Simulation summary

Ba4Ta2O9 (space group P321), temperature: 300; r²SCAN; largest principal value of the r2SCAN BTE lattice thermal conductivity tensor at 300 K: 1.54 W/(m K); isotopically pure average lattice thermal conductivity at 300 K (r2SCAN, BTE): 1.49 W/(m K); 4ph scattering rate Γ<sub>4ph</sub> normalised by the total rate for heat-carrying modes at 300 K (BTE with r2SCAN force constants): 8.4 %; phonon mean free path at 50% cumulative lattice thermal conductivity at 300 K (BTE, r2SCAN): 31.6 nm; phononic thermal conductivity κ<sub>ph</sub> parallel to the crystallographic a axis at 300 K from the BTE at the r2SCAN level: 1.45 W/(m K); b-axis lattice thermal conductivity at 300 K from the Boltzmann transport equation with r2SCAN: 1.45 W/(m K)
CsPO<sub>2</sub>N<sub>2</sub>H<sub>4</sub> (space group P4<sub>3</sub>2<sub>1</sub>2, #96); an optimally tuned hybrid (PBE-based); tuned short-range Fock exchange fraction α: 36.6 %; second central moment of the Wannier function used in the tuning procedure: 2.13 Å²
NaBaSbS3 (space group P21/c); r²SCAN; largest principal value of the r2SCAN BTE lattice thermal conductivity tensor at 300 K: 1.16 W/(m K)
NiCoSi<sub>4</sub> (space group R-3m, #166); r²SCAN; λ⟨ω²⟩ (r2SCAN, with any SOC correction): 292 meV²; α²F-weighted log-average phonon energy from r2SCAN, including any correction for SOC: 29.3 meV
SnPd<sub>2</sub>Sr<sub>2</sub> (space group Fdd2, #43); r²SCAN; modulus of rigidity: 23 GPa; Young's modulus of elasticity: 59 GPa
Cu<sub>2</sub>GeTe<sub>3</sub> (space group Imm2, #44); r²SCAN; modulus of rigidity: 25 GPa; Young's modulus of elasticity: 66 GPa
rhombohedral FeBiO<sub>3</sub> (space group R3c, #161), temperature: 300; Boltzmann equation in the hybrid HSE06 (remark: without scattering by spins); average lattice thermal conductivity at 300 K from the Boltzmann transport equation (HSE06): 3.41 W/(m K); min. principal κ<sub>L</sub> (300 K, BTE, HSE06): 3.17 W/(m K); anisotropy factor κ<sub>lat</sub>(max)/κ<sub>lat</sub>(min) at T = 300 K from the BTE with the HSE06 hybrid functional: 1.11; vs measured: thermal conductivity = 2.17 W/(m K) (295 K, optothermal Raman thermometry)
Pt<sub>6</sub>SrP<sub>2</sub> (space group Pa-3, #205); r²SCAN; bulk modulus K: 183 GPa